First-principles data

| crystal | symmetry | case | theory | remark | result | lab value |
|---|---|---|---|---|---|---|
| Ga3TeS2 | - | sheet | HSE06@PBE | - | computed band gap 2.4 eV | - |
| molybdenum diselenide | - | sheet, biaxially strained in plane by +1% | PBE | - | energy relative to the unstrained cell 2.414 meV/atom; mean in-plane stress, positive in tension 1.295 N/m | - |
| anatase-type zirconia | - | - | rigid-ion Morse (force field) | - | volume 14 Å³ per atom | ZrO2 (P21/c): volume 11.88 Å³/atom (diffraction) |
| Co3Ge2Se2 | R-3m | +2.4% uniaxial strain along [0001], other dimensions held | PBEsol | - | mean distance to the nearest neighbour 2.361 Å; shortest distance from Co to its first shell of neighbours 2.255 Å; longest distance from Co to its first shell of neighbours 2.255 Å | - |
| Hg2PCl | P3m1 | - | PBE+D3(BJ) | doubtful | mean Fermi velocity 3.757 10⁵ m/s | - |
| Pt1 S4 Zr1 | P2/m, no. 10 | fixed TiPtS₄ cell | vdW-DF-C09 | - | computed band gap 0.4 eV | - |
| beta-tungsten disilicide | - | biaxially strained by -4.5% in the (0001) plane | HSE06 | - | computed band gap 0.9 eV | WSi2 (hexagonal, P6222): band gap 0.4 eV (film, thermal gap from intrinsic region above 800 K, metastable phase, sheet resistivity vs temperature) |
| NaSn2As2 | R-3m | at 2 GPa | PBEsol | - | density of states within about 0.2 eV of the Fermi level 0.314 states/eV per atom | - |